Simulation summary

When wurtzite ZnO in P63mc is calculated with PET-OMat-S+D3(BJ) (machine-learned potential), the volume per atom is 12.1 Å³/atom. Experiment gives it a volume of 11.80 Å³/atom (diffraction).
We ran HSE on Cu3In in I4/mmm and found that its volume per atom is 14.3 Å³/atom.
We ran r²SCAN on TaNb in R-3m and found that its volume per atom is 18.5 Å³/atom.
When CaMnO2 in Pmmm (superlattice period 3 + 3) is calculated with r²SCAN, the volume per atom is 12.4 Å³/atom.
We ran r²SCAN on MoWAl10 in P321 (2 + 2 superlattice) and found that its volume per atom is 15.1 Å³/atom.
When ZnCdTi2O6 in R3 (1 + 1 superlattice) is calculated with MACE-MPA-0+D3(BJ) (machine-learned potential), the volume per atom is 11.0 Å³/atom.
When TaNbS in P4mm (superlattice period 1 + 1) is calculated with r2SCAN+D3(BJ), the volume per atom is 16.8 Å³/atom.
We ran MACE-MPA-0 (machine-learned potential) on Cr2Co2AlGa in Aem2 (2 + 2 superlattice) and found that its volume per atom is 11.8 Å³/atom.
When TaTeS3 in Ama2 is calculated with PET-MAD-S 1.6 (machine-learned potential), the volume per atom is 27.7 Å³/atom.
We ran GGA-PBEsol on A15 Mo3Ge and found that its volume per atom is 14.7 Å³/atom.
When NbVC2 in P4/mmm (1 + 1 superlattice) is calculated with rMS-RPBEl, the volume per atom is 10.2 Å³/atom.
When NbVTe4 in P-3m1 (superlattice period 2 + 2) is calculated with rev-vdW-DF2, the volume per atom is 25.6 Å³/atom.
We ran GGA-PBEsol on Sc2TaNbN4 in P3m1 (superlattice period 3 + 3) and found that its volume per atom is 10.7 Å³/atom.
We ran rev-vdW-DF2 on ZrTiSe4 in P2/m and found that its volume per atom is 23.2 Å³/atom. In experiments on it, the volume is 23.13 Å³/atom (diffraction).
When Cr6CoRh in P-4m2 (superlattice period 2 + 2) is calculated with MACE-MPA-0 (machine-learned potential), the volume per atom is 12.0 Å³/atom.
When Ag4SbBi in F-43m is calculated with PET-OMAD-S (machine-learned potential), the volume per atom is 20.4 Å³/atom.
We ran r2SCAN+rVV10 on β-divanadium nitride and found that its volume per atom is 10.3 Å³/atom.
We ran r²SCAN on AlAg in P-3m1 (superlattice period 2 + 2) and found that its volume per atom is 16.5 Å³/atom. In experiments on AlAg (R-3m), the volume is 17.18 Å³/atom (diffraction).
We ran MACE-MPA-0 (machine-learned potential) on Ti2TaNb in P2_1/m (superlattice period 2 + 2) (remark: doubtful: it relaxed to a cell whose proportions differ from the given one's by over 8%) and found that its volume per atom is 17.7 Å³/atom.
We ran PET-OMAD-S+D3(BJ) (machine-learned potential) on MgSnN2 (magnesium tin nitride) in Cm and found that its volume per atom is 13.7 Å³/atom.
We ran vdW-DF-cx on In2SbAs in P4/mmm (superlattice period 1 + 1) and found that its volume per atom is 25.9 Å³/atom.
When Cr3Mo3Ge2 in R32 (superlattice period 1 + 1) is calculated with r²SCAN, the volume per atom is 13.5 Å³/atom.
We ran GGA-PBEsol on SrZnIn2Pb in I4mm and found that its volume per atom is 27.0 Å³/atom.
We ran GGA-PBEsol on MgMnSe2 in P4/nmm (superlattice period 2 + 2) (remark: not the ground state) and found that its volume per atom is 19.6 Å³/atom.
When CsRbBr2Cl4 in R-3m (superlattice period 1 + 1) is calculated with PBEsol+D3, the volume per atom is 30.1 Å³/atom.
When UCo4Sn in F-43m is calculated with r²SCAN, the volume per atom is 13.6 Å³/atom.
We ran GGA-PBEsol on LiHg2InSe2S2 in C2 (superlattice period 1 + 1) and found that its volume per atom is 25.5 Å³/atom.
We ran GGA-PBEsol on Al2SbAs in P-421m (2 + 2 superlattice) and found that its volume per atom is 27.2 Å³/atom.
We ran GGA-PBEsol on ST12 elemental silicon and found that its volume per atom is 17.9 Å³/atom. As measured, Si (Fd-3m) has a volume of 20.02 Å³/atom (300 K, diffraction).
We ran vdW-DF2 on Mg2C3 in C2/m and found that its volume per atom is 11.3 Å³/atom.
When TaAuCoCd in I-4m2 is calculated with GGA-PBEsol, the volume per atom is 15.8 Å³/atom.
When Au4CuIn in Cmmm is calculated with r²SCAN, the volume per atom is 17.3 Å³/atom.